With HSE06 hybrid DFT, we obtain for γ-CuMoO$_{4}$ a maximum phonon frequency ω$_{max}$ at Γ (HSE06, no NAC) of 1031 cm-1, a HSE06-calculated scattering efficiency S of the strongest Raman band above 50 cm⁻¹ of 263.1 10⁻⁹ per cm and steradian, a total Raman scattering efficiency above 50 cm⁻¹ (HSE06, LO modes excluded) of 1646.8 10⁻⁹ per cm and steradian, a fraction of the total integrated Raman intensity in the strongest peak (HSE06) of 16 % and a position of the strongest Raman peak (HSE06) of 1031 cm-1.
Calculations on MnTeO$_{3}$ in #62 with r2SCAN+U yield a net spin moment of 0.0 μB per atom.
With r2SCAN+U, we obtain for lanthanum bismuth nickel oxide (LaBi$_{3}$Ni$_{4}$O$_{12}$) in #1 (remark: without scattering by spins) a lattice thermal conductivity along the a axis at 300 K from the Boltzmann transport equation with r2SCAN+U of 2.03 W/(m K), a r2SCAN+U phonon thermal conductivity in the b direction at 300 K from the Boltzmann transport equation of 2.05 W/(m K), a κ$_{ph}$ ∥ c (300 K, BTE, r2SCAN with Hubbard U) of 1.92 W/(m K), a r2SCAN+U Boltzmann-transport lattice thermal conductivity κ$_{l}$ along the highest-κ direction at 300 K of 2.30 W/(m K) and an average κ$_{L}$ at 300 K without isotope scattering (r2SCAN+U, phonon BTE) of 2.01 W/(m K).
Calculations on the (0 1 0) surface of AgCu$_{2}$PS$_{4}$ in #31 with r2SCAN+rVV10 yield an IP of 5.4 eV.
Calculations on β-Mn-type Mo$_{3}$Co$_{2}$N with r2SCAN meta-GGA yield an intermediate-to-maximum principal plasma frequency ratio of 1, a solar absorptance of a flat surface of 36 %, a visible light transmittance of a film 10 nm thick of 12 %, a −ε$_{1}$/ε$_{2}$ at 633 nm of 0.00, a reflectance at 633 nm of 63 % and a reflectance contrast between polarisations at 633 nm of 0 points.
With r2SCAN meta-GGA, we obtain for zirconium tin oxide (ZrSnO$_{4}$) in #13 (temperature: 300) a κ$_{ph}$ ∥ c (300 K, BTE, r2SCAN) of 13.65 W/(m K).
With r2SCAN+rVV10, we obtain for lithium calcium telluride (LiCa$_{3}$Te$_{4}$) in #221 (wavelength: 633, thickness: 10) an a* value of -3, a b* component in CIE L*a*b* color space of -10, a chroma C* of 10, a solar absorptance of a flat surface of 78 %, a visible light transmittance of a film 10 nm thick of 93 % and a width of the photon-energy range with indefinite permittivity of 0.00 eV.
Calculations on tantalum molybdenum boride (Ta$_{2}$MoB$_{2}$) in #127 with r2SCAN meta-GGA yield a bulk modulus B$_{0}$ of 294 GPa.
With r2SCAN+rVV10, we obtain for ScGeTe$_{4}$ in #36 a r2SCAN BTE mean free path Λ$_{50}$ at 50% thermal conductivity accumulation at 300 K of 18.2 nm and a 4-phonon to total scattering rate ratio for heat-carrying modes (phonon BTE, r2SCAN, 300 K) of 9.7 %.
Calculations on Sc3HfN4 in Pm-3m (spin-orbit: if heavy) with the Boltzmann equation for a metal (on r2SCAN's electron-phonon coupling, with PBEsol's spin-orbit correction) yield an intrinsic (phonon-limited) resistivity ρ$_{e}$-ph at T = 300 K (r²SCAN plus SOC correction, if any) of 11.31 μΩ cm, a minimum over directions of the phonon-limited resistivity ρ at 300 K (r2SCAN, with SOC correction if any) of 11.31 μΩ cm, a ρ$_{max}$/ρ$_{min}$ over directions (r2SCAN, SOC-corrected where applicable) of 1.00, an electron MFP at 300 K (r²SCAN, incl. SOC correction if any) of 16.4 nm, an electron transport relaxation time τ$_{tr}$ at 300 K (Drude model, r2SCAN, incl. any SOC correction) of 16.9 fs and a line resistivity at 8 nm linewidth and 300 K (square cross-section, r2SCAN with any spin-orbit coupling correction) of 25.4 μΩ cm.
With DD-RSH-CAM with spin-orbit coupling, we obtain for CdGaON in #29 a theoretical bandgap difference (lowest direct − fundamental, DD-RSH-CAM) of 0.00 eV.
Calculations on W2N in P63/mmc with r2SCAN meta-GGA yield a CIELAB a* − b* of -4.7.
Calculations on chalcopyrite AgAlTe$_{2}$ with r2SCAN meta-GGA yield a lattice thermal conductivity κ$_{a}$ at 300 K from r2SCAN BTE calculations of 1.68 W/(m K), a κ$_{lat}$,b (300 K, BTE, r2SCAN) of 1.68 W/(m K), a κ$_{ph}$ ∥ c (300 K, BTE, r2SCAN) of 1.58 W/(m K), a r2SCAN BTE mean free path Λ$_{50}$ at 50% thermal conductivity accumulation at 300 K of 67.9 nm, a directionally averaged lattice thermal conductivity κ$_{l}$ at 300 K for a monoisotopic composition (Peierls–Boltzmann equation, r2SCAN) of 1.65 W/(m K) and a 4-phonon to total scattering rate ratio for heat-carrying modes (phonon BTE, r2SCAN, 300 K) of 23.0 %.
With r2SCAN+rVV10, harmonic, we obtain for intermetallic SrPt$_{2}$Cd$_{4}$ in #136 a lowest wavenumber of the cell-doubling phonons calculated with r2SCAN (negative if imaginary) of 29 cm-1, a frequency of the top phonon branch at Γ at the r2SCAN level, ignoring LO-TO splitting of 167 cm-1, a lowest zone-centre optical mode frequency calculated with r2SCAN (negative if imaginary) of 44 cm-1, an average phonon frequency ⟨ω⟩ calculated with r2SCAN of 101 cm-1, a DFT-r2SCAN zero point energy of 18.9 meV atom⁻¹ and an upper-to-lower edge frequency ratio of the lowest phonon band gap from dispersion-corrected r2SCAN (1 if no gap) of 1.
Calculations on intermetallic Fe$_{3}$Al$_{8}$ in #15 with r2SCAN meta-GGA yield a net spin moment of 0.0 μB per atom.
Calculations on intermetallic Tb$_{4}$Zn$_{3}$Al in #229 with r2SCAN meta-GGA yield a width of the photon-energy range with indefinite permittivity of 0.00 eV, a chroma C* of 1, a perceptual lightness L* of 78, an a* value of 0.00, a b* component in CIE L*a*b* color space of 1 and a lowest principal plasma energy of 3.85 eV.
Calculations on Ba$_{2}$P$_{2}$Se$_{6}$ in #14 with r2SCAN+rVV10 yield a density of 4.70 g/cm^3, an E$_{hull}$ (compound itself excluded from the hull) of -72 meV atom⁻¹ and a cohesive energy E$_{c}$ of 3.99 eV atom⁻¹.
Calculations on Pr$_{4}$AsSe$_{3}$ in #139 with r2SCAN+rVV10 yield a shear modulus μ of 40 GPa and a Young's modulus E of 102 GPa.
Calculations on Ag$_{2}$ZnSiTe$_{4}$ in #82 with HSE06+D3 yield a net spin moment of 0.0 μB per atom.
Calculations on scandium molybdenum oxide (ScMoO$_{2}$) in #15 with r2SCAN+U yield a net spin moment of 0.0 μB per atom.
With r2SCAN+rVV10, we obtain for the (10$\bar{1}$4) surface of intermetallic Nb$_{3}$Mo$_{3}$AlSn in #146 a surface energy per unit area of 2.8 J m⁻².
With PBEsol, with the gap widened to HSE06's, we obtain for Mg2Ga2Se4S in P-3m1 an ε$_{∞}$ (scissor-corrected to the HSE06 gap) of 6.2 and an ε$_{static}$ (E$_{g}$ widened to the HSE06 value) of 11.9.
Calculations on SiAsSe in #2 with r2SCAN+rVV10 yield a bulk modulus B$_{0}$ of 23 GPa.
Calculations on intermetallic MgZr$_{8}$ in #139 with Meep, on r2SCAN yield a dense L/S contrast of the mask of 93.2 % and a mask's best-focus shift between two pitches of 15.4 nm.
Calculations on BaCeO3 in Pnma with HSE06 hybrid DFT yield a ΔH$_{f}$ of -3.2 eV atom⁻¹. Experimentally, BaCeO3 (Pnma) has a formation enthalpy of -1688.6 kJ/mol, or -3.5002 eV/atom (perovskite, powder, 298 K, solution calorimetry).
With r2SCAN+rVV10, we obtain for MgSnAsP in #9 (temperature: 300) a κ$_{ph}$ ∥ c (300 K, BTE, r2SCAN) of 13.68 W/(m K).
With HSE06+D3, we obtain for InSbSe$_{3}$ in #62 a theoretical direct band gap of 1.69 eV, a density of 6.16 g/cm^3 and an E$_{hull}$ (compound itself excluded from the hull) of -12 meV atom⁻¹. Experimentally, it has a band gap of 0.92 eV (optical measurement). Experimentally, InSbSe3 (α, orthorhombic) has a density of 6.16 g/cm³.
With r2SCAN meta-GGA, we obtain for niobium rhodium silicide (NbRhSi) in #62 a mean atomic volume of 15 Å³ per atom. In experiments on NbRhSi (Pnma), the volume is 14.48 Å³/atom (diffraction).
With HSE06 hybrid DFT, we obtain for inverse spinel Mg$_{2}$SnO$_{4}$ in #74 a theoretical direct band gap of 4.52 eV and a theoretical band gap including spin-orbit coupling of 4.52 eV.
With r2SCAN meta-GGA, we obtain for Bi$_{12}$BO$_{20}$ in #197 a mean atomic volume of 15 Å³ per atom.
Calculations on magnesium hafnium nitride (MgHf$_{3}$N) in #63 with r2SCAN meta-GGA yield a density of 10.73 g/cm^3, an E$_{hull}$ (compound itself excluded from the hull) of 99 meV atom⁻¹, a cohesive energy E$_{c}$ of 5.86 eV atom⁻¹ and a DOS(E$_{F}$) of 0.52 per eV per atom.
With r2SCAN meta-GGA, we obtain for cadmium manganese telluride (Cd$_{4}$MnTe$_{5}$) in #82 a shear modulus μ of 14 GPa and a Young's modulus E of 37 GPa.